First-principles data

HSE06 run on rhombohedral BaAl2ZrO6 in R32 finished: theoretical smallest direct gap = 4.628 eV
r2SCAN run on cubic AgPb in Pm-3m finished: bulk modulus K = 61 GPa
MACE-MPA-0 (machine-learned potential) run on tetragonal NaLaPb2O6 in P4/mmm finished: Hill shear modulus = 49.93 GPa, Young's modulus (Voigt–Reuss–Hill average) = 131.5 GPa, elastic modulus C11 = 218.0 GPa, elastic modulus C12 = 61.28 GPa, elastic modulus C13 = 75.60 GPa, elastic modulus C33 = 218.2 GPa
PBEsol run on trigonal Fe2Ni in P-3m1 finished: heat of formation = 0.06 eV per atom
optB86b-vdW run on HfZn in Pm-3m (remark: without LO-TO splitting) finished: ω_max(Γ) = 165 cm⁻¹
PBEsol run on bixbyite yttrium sesquioxide, +2.4% biaxial strain in (001), no Poisson relaxation (remark: doubtful) finished: hole effective mass (harmonic mean over directions) = 1.841 m0
SevenNet-l3i5+D3(BJ) (machine-learned potential) run on orthorhombic BST 50/50 in Amm2, biaxial ε∥ = +1.2%, (001) plane finished: lowest optical phonon frequency at Γ (imaginary shown as negative) = -147.4 cm⁻¹
TPSS run on indium(II) selenide, sheet finished: hole effective mass (harmonic mean over directions) = 4.267 m0
r2SCAN run on B2 PdAl in Pm-3m finished: cell volume per atom = 14.2 A^3/atom
PBEsol run on tetragonal TiFePt3Ni3 in P-4m2 finished: density of electronic states g(E) within roughly 0.2 eV on either side of the Fermi level = 0.558 states/eV per atom, spin polarization P close to the Fermi level = -63.12 %, maximum site-projected spin moment = 3.176 μ_B
r2SCAN run on tetragonal copper dialuminide in I4/mmm finished: cell volume per atom = 14.2 A^3/atom; vs experiment: CuAl2 (I4/mcm): volume = 14.96 Å³/atom (diffraction)
WC run on cubic perovskite lead metastannate finished: theoretical band gap = 0.90 eV; vs experiment: PbSnO3 (Fd-3m): band gap = 2.8 eV (powder, UV-vis diffuse reflectance)
PBE+D3(BJ) run on trigonal ordered CaBr0.5I1.5 in P3m1 finished: cell volume per atom = 37.5 A^3/atom
PBEsol run on orthorhombic Si7C3 in Imm2, P = 4 GPa finished: density of electronic states g(E) within roughly 0.2 eV on either side of the Fermi level = 0.215 states/eV per atom
PET-MAD-S 1.6 (machine-learned potential) run on rhombohedral Li2VNbO6 in R3 finished: Hill shear modulus = 49.44 GPa, Young's modulus (Voigt–Reuss–Hill average) = 127.8 GPa, elastic modulus C11 = 188.7 GPa, elastic modulus C12 = 54.63 GPa, elastic modulus C13 = 55.76 GPa, elastic modulus C33 = 217.1 GPa
PBEsol run on tetragonal ScYAl2N4 in P-42m finished: cell volume per atom = 13.1 A^3/atom
r2SCAN run on orthorhombic LiMo3O4 in Cmmm, P = 20 GPa finished: density of electronic states g(E) within roughly 0.2 eV on either side of the Fermi level = 0.390 states/eV per atom
PBEsol run on rhombohedral LaYAl2O6 in R32 finished: unit cell dimension a = 5.315 Å, unit-cell parameter c = 12.87 Å, mass density = 5.980 g/cm³, mean nearest-neighbour distance = 1.985 Å, minimum first-shell coordination distance d_min of Y = 2.275 Å, distance from Y to its farthest first-shell neighbor = 2.275 Å
PBE run on cubic SrVO3 in Pm-3m, antiferromagnetic order between adjacent (001) planes finished: unit cell dimension a = 3.859 Å, mass density = 5.392 g/cm³, mean nearest-neighbour distance = 2.088 Å; vs experiment: SrVO3 (Pm-3m): a = 3.85 Å (polycrystal, 80% dense, 295 K, powder X-ray diffraction)
HSE06@PBE run on triclinic H2PbAlO2F3 in P-1, biaxial ε∥ = +2.4%, (001) plane finished: theoretical band gap = 5.88 eV
MACE-MPA-0 (machine-learned potential) run on rhombohedral zirconium orthogermanate in R-3m (remark: doubtful: it relaxed to a cell whose proportions differ from the given one's by over 8%) finished: elastic modulus C44 = 167.0 GPa, ν_VRH = 0.349, longitudinal wave velocity of the polycrystalline aggregate = 7.113 km s⁻¹, polycrystalline shear wave velocity = 3.429 km s⁻¹, θD from elastic constants = 525.6 K
HSE06@PBE run on rhombohedral RbBe2BO3F2 in R32, -3% uniaxial deformation along [0001] finished: theoretical smallest direct gap = 8.106 eV; vs experiment: unstrained RbBe2BO3F2 (R32): optical gap = 8.18 eV (UV absorption edge)
PBE run on orthorhombic Ag6SnSb in Pmm2, biaxial ε∥ = +1%, (001) plane (remark: doubtful) finished: total energy per atom referenced to zero strain = 1.237 meV per atom
PBEsol run on orthorhombic zirconium(IV) silicate in Cmmm, P = 3 GPa finished: hole effective mass (harmonic mean over directions) = 1.680 m0